Calculated properties

Within DFT-LDA, Ga2AlP2As (I-4m2, #119) is found to have a formation energy from the elements of -0.4 eV atom⁻¹.
Within r²SCAN, ordered CaAuAs0.75P0.25 (Fmm2, #42) is found to have an average bond length from P to its 3 closest atoms of 2.399 angstrom.
Within OFR2, ordered Mg0.5Zn0.5S0.25Te0.75 (Pmm2, #25) (uniaxially strained by +3% along [100]) is found to have a calculated VBM–CBM gap of 1.5 eV.
When NbNO (P21/c) is measured, the band gap is 2.1 eV (film). Within evGW@r2SCAN, baddeleyite-type NbNO is found to have a calculated VBM–CBM gap of 2.4 eV.